Simulation summary

formula, symmetry, system, theory, result, experiment
BaCu2GeS4, "P3121, no. 152", r2SCAN-optimized structure, HSE, calculated direct gap Eg^dir 2.39 eV, band gap = 2.47 eV (powder)
thorium oxide selenide, "P4/nmm, no. 129", -, r²SCAN, cell volume per atom 19.2 Å^3/atom, volume = 19.10 Å³/atom (diffraction)
A15 IrNb3, -, -, rev-vdW-DF2, cell volume per atom 17.0 Å^3/atom, volume = 16.92 Å³/atom (diffraction)
Ti3GeC2, P63/mmc, -, r²SCANh, total magnetic moment per atom 0.03 μ_B/atom, -
monoclinic lanthanum(III) phosphate, -, r2SCAN-optimized structure, DD-RSH-CAM with spin-orbit coupling, calculated direct gap Eg^dir 9.65 eV, band gap = 8.7 eV
cubic Laves phase Al2Ca, -, -, r²SCANh, bulk modulus B 61 GPa, bulk modulus = 47 GPa
rhombohedral B4C, R-3m, -, AM05, isotropic shear modulus 172 GPa; tensile modulus (isotropic) 414 GPa; Poisson's ratio (polycrystalline average) 0.203; C11 503 GPa; C12 125 GPa; C13 77.4 GPa, "shear modulus = 200 GPa, Young's modulus = 445 GPa, Poisson's ratio = 0.21 (298 K, approximate value)"
inverse spinel magnesium thioindate, "Imma, no. 74", -, HSE, ΔHf -0.96 eV atom⁻¹, -